formula	symmetry	case	experimental value	theory	remark	result
Cu₂CaGeTe₄	I4̄2m	(100) plane strained biaxially by -1.6%	-	DFT-PBEsol	-	calculated min. direct gap 0.725 eV
Na₂CdSiS₂Se₂	Fmm2	-	-	DD-PBE0	-	calculated min. direct gap 3.269 eV
InGa2AlP4	Pmm2	-	-	PBEsol+D3(BJ)	-	calculated min. direct gap 1.498 eV
BeCdSeTe	Pmm2	(100) in-plane biaxial strain of +1.5%, no out-of-plane cell relaxation	-	DFT (LDA)	-	calculated min. direct gap 0.660 eV
α-cristobalite SiO2	P41212	+2% biaxial strain in the (100) plane, other dimensions held	unstrained SiO2 (P42/mnm): optical gap = 8.75 eV (single crystal, 290 K, optical absorption threshold)	r2SCANh	-	calculated min. direct gap 7.051 eV
NaLiIn₂Se₄	I4̄	at the lattice parameters of NaLiGa₂Se₄	-	TASK	-	calculated min. direct gap 3.197 eV
CsKNa₂Te₂	P3̄m1	-	-	DFT-r2SCAN	-	calculated min. direct gap 2.545 eV
Cs₂RbMg₃H₉	R3̄m	-	-	LC-ωPBE	-	calculated min. direct gap 9.683 eV
Pb2LaNbO6	I4/m	on the lattice of Ba2LaNbO6	-	r2SCAN+rVV10	-	calculated min. direct gap 2.253 eV
PbTiO₃	P2₁/m	(100) in-plane biaxial strain of +3%, no out-of-plane cell relaxation	-	DD-PBE0+SOC	-	calculated min. direct gap 4.414 eV
InB₃N₄	Cm	(001) plane strained biaxially by +1%	-	evGW@r2SCAN	-	calculated min. direct gap 2.072 eV
BeCd₄Se₃Te₂	Imm2	at 3 gigapascals	-	DFT-HSE06	-	calculated min. direct gap 1.496 eV
Cs₂RbGaF₆	Fm3̄m	-	-	DFT-HSE06	-	calculated min. direct gap 8.508 eV
BeCd₃S₂Te₂	R3m	-	-	DFT-HSE06	-	calculated min. direct gap 1.006 eV
InGaAl₃N₅	R3m	(0001) in-plane biaxial strain of +3%, no out-of-plane cell relaxation	-	CAM-B3LYP	doubtful: the k-mesh, or the interpolation on it, may be too coarse	calculated min. direct gap 6.184 eV
MgBe2Zn2Se5	R3m	on the lattice of MgBe2Zn2S5	-	DD-r2SCANH	-	calculated min. direct gap 4.409 eV
GeCu₂O₄	Fddd	-	GeCu2O4 (I41/amd): ordered moment = 0.89 μB (for Cu, 2 K, neutron powder diffraction)	DFT-HSE06	-	calculated min. direct gap 3.772 eV; largest single-site spin moment (m_max) 0.762 Bohr magnetons
SnSi₃	P4̄m2	-	-	DFT-HSE06	-	calculated min. direct gap 1.013 eV
K₆OTe₂	P3̄m1	-	-	mBJ	-	calculated min. direct gap 3.548 eV
Zn₃Al₂S₅Se	R3	(0001) plane strained biaxially by -1.5%	-	DFT-HSE06	-	calculated min. direct gap 3.595 eV
AgCuZnSiS₄	I4̄	-	-	SOGGA11	-	calculated min. direct gap 1.133 eV
wurtz-stannite Cu₂ZnSiS₄	-	(001) plane strained biaxially by -0.75%	unstrained Cu2ZnSiS4 (wurtz-stannite, Pmn21): smallest direct gap = 3.32 eV (300 K)	DD-RSH-CAM	-	calculated min. direct gap 3.351 eV
MgO	P3m1	-	MgO (magnesia, Fm-3m): band gap = 7.8 eV	M08-HX	-	calculated min. direct gap 8.060 eV
RbCsHg₂As₂	P3̄m1	-	-	PBE0	doubtful: the k-mesh, or the interpolation on it, may be too coarse	calculated min. direct gap 0.451 eV